At the PBEsol+SOC level, orthorhombic Co₂LuYC₂ [Fmmm] shows a density of states within about 0.4 eV of the Fermi level of 0.679 states/eV per atom, a largest spin moment on one atom of 0.431 μB and a largest orbital moment on one atom, in size of 0.013 μB.

According to HSE, orthorhombic Pt₅Rh [Cmmm] (biaxial ε∥ = -3%, (010) plane) has a volume of 14.5 Å³/atom.

At the LDA level, NbRu2In [Fm-3m] shows a density of states within about 0.4 eV of the Fermi level of 0.234 states/eV per atom.

According to AM05, orthorhombic SnCs₂BrCl₃I₂ [Fmm2] has a calculated smallest direct gap of 1.130 eV.

According to RS-DDH, orthorhombic WBa₂O₅ [Pnma] (+3.6% uniaxial deformation along [100]) has a calculated smallest direct gap of 5.066 eV. In the lab, unstrained WBa2O5 (Pnma) shows a band gap of 3.9 eV (powder, UV-vis diffuse reflectance).

At the HSE level, LaCo3Pd2 [Cmmm] (-3% uniaxial strain along [010]) (remark: doubtful: the cells may be in different spin or electronic states, so their differences needn't come from the stated change) shows a volume of 17.0 Å³/atom.

At the r²SCAN level, monoclinic HfCu₂STe₂ [C2/m] shows a hole mass (harmonic mean over directions) of 0.326 m_e.

At the LDA level, trigonal SnPb₂S₂Te [P3m1] shows an energy of formation of -0.49 eV/atom.